First-principles data

| formula | space group | case | method | remark | result | expt. |
|---|---|---|---|---|---|---|
| InGa3PAs3 | P1 | Sn substituting for Ga (next to 3 As and 1 P), 1 in 12 | r2SCAN meta-GGA | - | lattice constant a 4.075 Å; lattice constant b 7.083 Å; lattice constant c 7.061 Å; mean distance from the doped site to its 4 nearest neighbours 2.642 Å; change in volume per atom 2.562 % | - |
| delafossite PdCoO2 | R-3m | - | r2SCAN meta-GGA | - | lattice constant a 2.825 Å; lattice constant c 17.75 Å | a = 2.831, c = 17.746 Å (delafossite 3R, hexagonal setting, powder X-ray diffraction) |
| MgLaPt2Al2 | P-3m1 | (11-20) face, film 8.8 angstroms in thickness | DFT (PBEsol) | - | density of states within about 0.2 eV of the Fermi level 0.580 states/eV per atom | - |
| chalcopyrite ZnSnAs2 | - | Sn-site Mo, substituted fraction x = 1/8 | HSE06 hybrid DFT | - | theoretical widest gap near the Fermi level 1.035 eV; theoretical gap between filled and empty levels 1.035 eV; net spin moment of the cell 2 μB; largest spin moment on one atom 1.692 μB | undoped ZnSnAs2 (I-42d): band gap 0.7 eV |
| AuAg4Al | Cmmm | - | r2SCAN meta-GGA | - | density of states within about 0.4 eV of the Fermi level 0.284 states/eV per atom | - |
| La2Ni2Ag | P4/mbm | - | SevenNet-0 (machine-learned potential) | - | volume 21.6 Å³ per atom | - |
| Sc2ZrNiCu2Al3 | Amm2 | neutral antisite Zr on the Cu sublattice, 36-atom supercell, elemental reference states | DFT-LDA | doubtful: it includes the strain energy of another functional's geometry | defect formation energy 2.00 eV | - |
| Mo3SnS4Se4 | P3m1 | - | HSEsol | - | density of states within about 0.4 eV of the Fermi level 0.100 states/eV per atom | - |
| HfNb2Mo | P4/mmm | Nb-site vanadium, substituted fraction x = 1/16 | MACE-MPA-0 (machine-learned potential) | - | substitution energy 0.15 eV | - |
| CaRhSn2 | Cmcm | - | r²SCAN+SOC | - | volume 22.2 Å³ per atom | - |
| ScPdSn | P-62c | - | HSE03 | doubtful | density of states within about 0.4 eV of the Fermi level 0.353 states/eV per atom | - |
| LiMnSb | P4/nmm | Sb-site Se, substituted fraction x = 1/8 | HSE06 hybrid DFT | doubtful: it includes the strain energy of another functional's geometry | substitution energy -0.23 eV | - |
| Nb4InB2P | P-6m2 | (11-20) face, film 6.5 angstroms in thickness | DFT (PBEsol) | - | density of states within about 0.2 eV of the Fermi level 0.508 states/eV per atom | - |
| UOs2Si2 | Fmmm | Si-site As, substituted fraction x = 1/16 | DFT (PBEsol) | - | lattice constant a 5.811 Å; lattice constant b 5.824 Å; lattice constant c 9.549 Å; mean distance from the doped site to its 5 nearest neighbours 2.429 Å; change in volume per atom 0.319 % | - |
| BaCaZn | P4/mmm | Ba-site Sr, Sr doping level: 25% | r²SCAN+D3(BJ) | - | density of states within about 0.4 eV of the Fermi level 0.826 states/eV per atom | - |
| Nb2Ni7 | C2/m | (001) surface, 5.9 Å film | DFT (PBEsol) | - | theoretical band gap 0.00 eV | - |